Simulation summary

Within SCAN, Co4GeSi3 (R3) (+1.5% isotropic strain within the (0001) plane) is found to have a calculated band gap of 0.00 eV.

Within HSE, a two-dimensional crystal of SnGeSe2 (remark: doubtful: the k-points may have missed a band edge, or a crossing of bands) is found to have a calculated band gap of 1.32 eV.

HfSn3Se8 (P-4m2) (at 8 GPa) was studied in r²SCAN+rVV10, where its calculated band gap equals 0.00 eV.

Ge3Sn (R3m) was studied in GGA-PBEsol, where its calculated band gap equals 0.00 eV.

A two-dimensional crystal of MgAl2H8 (magnesium aluminum hydride) (strained +1.5% along both in-plane axes) was studied in HSE, where its calculated band gap equals 5.84 eV.

Sc2Ga2AlN5 (I-4m2) was studied in HSE, where its calculated band gap equals 3.47 eV.

fluorite-type germania (under 6 GPa pressure) was studied in r²SCAN+D3(BJ), where its calculated band gap equals 0.46 eV. As measured, GeO2 (rutile, P42/mnm) at ambient pressure has an optical gap of 5.35 eV (direct-allowed transition).

Within MS2, CoNiSi4 (P4/mmm) is found to have a calculated band gap of 0.00 eV.

Within WC, IrAg (Cmmm) (on the lattice of IrCu) is found to have a calculated band gap of 0.00 eV.

marcasite-type RuAs2 (Pnnm) was studied in mBJ, where its calculated band gap equals 0.55 eV. Measurements on it find a band gap of 0.8 eV.

Y3InN4 (R-3m) was studied in LAK, where its calculated band gap equals 1.52 eV.

CoFe (Cmmm) (+4.5% uniaxial strain along [100], other dimensions held) was studied in GGA-PBE, where its calculated band gap equals 0.00 eV. When unstrained CoFe (phase not stated) is measured, the band gap is 0 eV (metallic, no gap).

Within AM05, CdIn2S4 (cadmium indium sulfide) (Fd-3m) is found to have a calculated band gap of 1.21 eV. In experiments on CdIn2S4 (Fd-3m), the band gap is 2.35 eV (single crystal, room-temperature optical absorption).

Within DFT-LDA, TiNiSi4 (Amm2) (under 4 GPa pressure) is found to have a calculated band gap of 0.00 eV.

PdSb (palladium antimonide) (F-43m) was studied in LDA (VWN), where its calculated band gap equals 0.00 eV. As measured, PdSb (B8_1, P63/mmc) has a band gap of 0 eV (a metal, no gap).

BaNiO3-type barium titanium sulfide (under 6 GPa pressure) was studied in GGA-PBE, where its calculated band gap equals 0.00 eV. In the lab, BaTiS3 (P63/mmc) at ambient pressure shows a band gap of 0.27 eV (lowest infrared absorption edge).